Simulation summary

YRu2Ga2C (P4/mmm), Fe substituting for Ru, 1 in 8 | r2SCAN | lattice parameter a 4.048 Å | lattice parameter c 5.503 Å | mean distance between the dopant and its 2 nearest neighbours 1.944 Å | lattice volume change on a per-atom basis -1.318 %
NbVF6 (Fm-3m), Mo substituting for Nb, 1 in 4 | r2SCAN (remark: not the ground state) | lattice parameter a 8.013 Å | mean distance between the dopant and its 6 nearest neighbours 2.032 Å | lattice volume change on a per-atom basis -1.078 %
NiHf6Si2 (P-62m) | r2SCAN | lattice parameter a 7.456 Å | lattice parameter c 3.464 Å
In6P5As (Pm), tellurium replacing phosphorus (Te_P) (site 2 of 5), 1 out of 10 | r2SCAN | lattice parameter a 7.423 Å | lattice constant b 4.255 Å | lattice parameter c 10.37 Å | mean distance between the dopant and its 4 nearest neighbours 2.878 Å | lattice volume change on a per-atom basis 4.195 %
Cu2BeGeSe4 (Amm2) | r2SCAN | lattice parameter a 3.833 Å | lattice constant b 7.623 Å | lattice parameter c 11.16 Å | density 5.343 g/cc | mean distance to the closest neighbouring atom 2.332 Å | mean bond length at the Ge site for 4-fold coordination 2.438 Å
Hg2MgTe3 (P3m1), selenium replacing tellurium (Se_Te) (site 3 of 6), 1 out of 18 | r2SCAN | lattice parameter a 4.615 Å | lattice parameter c 22.46 Å | mean distance between the dopant and its 4 nearest neighbours 2.694 Å | lattice volume change on a per-atom basis -1.063 %
Ba3Au8Sn3 (C2/m) | r2SCAN | lattice parameter a 17.79 Å | lattice constant b 4.697 Å | lattice parameter c 10.00 Å | ∠(a, c) of the conventional cell 122.1 degrees
MnY2Se4 (I41/amd), indium replacing manganese (In_Mn), 1 out of 4 | r2SCAN | lattice parameter a 8.241 Å | lattice parameter c 11.61 Å | mean distance between the dopant and its 4 nearest neighbours 2.696 Å | lattice volume change on a per-atom basis 1.510 %
RhLaGe2 (Cmcm) | r2SCAN | lattice parameter a 4.401 Å | lattice constant b 17.28 Å | lattice parameter c 4.352 Å
SnPbS2 (R-3m), aluminum replacing tin (Al_Sn), 1 out of 7 | r2SCAN | lattice parameter a 4.167 Å | lattice parameter c 20.20 Å | mean distance between the dopant and its 6 nearest neighbours 2.481 Å | lattice volume change on a per-atom basis -1.195 %
AuIr2Si2 (I4/mmm) | r2SCAN | lattice parameter a 3.666 Å | lattice parameter c 11.40 Å
ordered Ba0.5Sr0.5MgBi2 (I4mm), antimony replacing bismuth (Sb_Bi) (site 2 of 3), 1 out of 20 | r2SCAN | lattice parameter a 4.672 Å | lattice parameter c 24.50 Å | mean distance between the dopant and its 4 nearest neighbours 2.912 Å | lattice volume change on a per-atom basis -0.229 %
wurtzite-derived MgGeN2, silicon replacing nitrogen (Si_N) (site 2 of 2), 1 out of 16 | HSE06 | lattice parameter a 5.642 Å | lattice constant b 6.680 Å | lattice parameter c 5.227 Å | mean distance between the dopant and its 4 nearest neighbours 2.373 Å | lattice volume change on a per-atom basis 5.251 %
Ir7Mn4Ge6 (Im-3m), rhenium replacing manganese (Re_Mn), 1 out of 8 | r2SCAN (remark: not the ground state) | lattice parameter a 8.036 Å | mean distance between the dopant and its 12 nearest neighbours 2.851 Å | lattice volume change on a per-atom basis -0.038 %
Cu6BaSeTe6 (P2), bismuth replacing tellurium (Bi_Te) (site 2 of 4), 8.33% Bi doping | r2SCAN | lattice parameter a 6.975 Å | lattice constant b 6.985 Å | lattice parameter c 7.011 Å | mean distance between the dopant and its 3 nearest neighbours 2.716 Å | lattice volume change on a per-atom basis 0.174 %
GaAgTe2 (I-42d), chromium replacing silver (Cr_Ag), 1 out of 8 | r2SCAN | lattice parameter a 6.359 Å | lattice parameter c 12.13 Å | mean distance between the dopant and its 4 nearest neighbours 2.755 Å | lattice volume change on a per-atom basis 0.009 %
In6N2P3As (Cm) | r2SCAN | lattice parameter a 6.858 Å | lattice constant b 11.96 Å | lattice parameter c 6.891 Å
WV3Se8 (Cm) | r2SCAN+D3(BJ) | lattice parameter a 12.80 Å | lattice constant b 3.317 Å | lattice parameter c 11.55 Å | density 6.637 g/cc | mean distance to the closest neighbouring atom 2.486 Å | ∠(a, c) of the conventional cell 98.79 degrees
VTiCl6 (C2/m), manganese replacing vanadium (Mn_V), 1 out of 4 | r2SCAN+rVV10 | lattice parameter a 6.126 Å | lattice constant b 10.60 Å | lattice parameter c 5.930 Å | mean distance between the dopant and its 6 nearest neighbours 2.501 Å | lattice volume change on a per-atom basis 1.010 %
ordered Cd0.2Zn0.8Se0.2Te0.8 (R3m) | HSE06 | lattice parameter a 4.339 Å | lattice parameter c 53.38 Å | density 5.513 g/cc | mean distance to the closest neighbouring atom 2.624 Å | minimum nearest-neighbour distance 2.470 Å
RhCa3Sr (R-3m), cadmium replacing calcium (Cd_Ca), 1 out of 21 | r2SCAN | lattice parameter a 7.976 Å | lattice parameter c 9.718 Å | mean distance between the dopant and its 2 nearest neighbours 2.698 Å | lattice volume change on a per-atom basis -1.519 %
BaSr3Cu2 (C2/m) | r2SCAN | lattice parameter a 19.35 Å | lattice constant b 4.389 Å | lattice parameter c 14.13 Å
VTiSrO5 (C2/c), barium replacing strontium (Ba_Sr), 1 out of 4 | r2SCAN (remark: doubtful: the cells may differ in a second way, such as a distortion that only some of them made, so their differences needn't come from the stated change) | lattice parameter a 6.847 Å | lattice constant b 9.284 Å | mean distance between the dopant and its 7 nearest neighbours 2.699 Å | lattice volume change on a per-atom basis 2.449 %
beta-InSe (P63/mmc) | r2SCAN+D3(BJ) | lattice parameter a 4.021 Å | lattice parameter c 17.04 Å; vs experimental value: a = 4, c = 16.62 Å (powder, X-ray diffraction)